DFT results

When Ir2 Lu1 (Fd-3m) is measured, the volume is 17.30 Å³/atom (diffraction). Ir2 Lu1 (space group Fd-3m, No. 227) was studied in revPBE, where its V/N equals 17.9 Å³ per atom.

When GaN (P63mc) is measured, the band gap is 3.39 eV (2H, 300 K). Within r2SCANh, wurtzite GaN (space group P63mc) is found to have a calculated E_gap of 3.13 eV.

Measurements on LiZnN (F-43m) find a = 4.877 Å (C1_b, ordered). LiZnN (space group F-43m) was studied in GGA-PBE, where its unit-cell edge length a equals 4.921 Å.

In the lab, BiOI (P4/nmm) shows a smallest direct gap of 1.94 eV (298 K, optical absorption). tetragonal BiOI (space group P4/nmm, No. 129) was studied in HSE06, where its calculated min. direct gap equals 2.73 eV.

As measured, GaV4Se8 (F-43m) has a band gap of 0.17 eV (cubic lacunar spinel, single crystal, 300 K, infrared reflectivity). Within PBE0, lacunar spinel GaV4Se8 (space group F-43m, No. 216) is found to have a calculated min. direct gap of 1.56 eV.

In the lab, BiCu3S3 (P212121) shows a highest zone-centre phonon of 331 cm⁻¹ (film, Raman). wittichenite (BiCu3S3) was studied in MS2 (remark: it relaxed far from the starting structure; without LO-TO splitting), where its highest phonon wavenumber at q = 0 (without LO–TO splitting) equals 351 cm-1.

Within GGA-PBE, Bi1 O12 Pb3 V3 (space group Cc, No. 9) is found to have a V/N of 17.4 Å³ per atom.

When Bi2Fe4O9 (Pbam) is measured, the smallest direct gap is 2.8 eV (film, optical). Within GGA-PBE, Bi2Fe4O9 (space group Pbam) is found to have a calculated min. direct gap of 0.74 eV.